{"compound": "TaTiSiGe", "space_group": "Pmmm", "system": "(001) in-plane biaxial strain of -2%", "method": "PET-OMat-S (machine-learned potential)", "atomic volume [Å^3/atom]": 16}
{"compound": "copper monoxide", "space_group": "P6_3mc", "method": "DFT (PBEsol)", "atomic volume [Å^3/atom]": 11, "measured": "CuO (C2/c): volume = 10.13 Å³/atom (diffraction)"}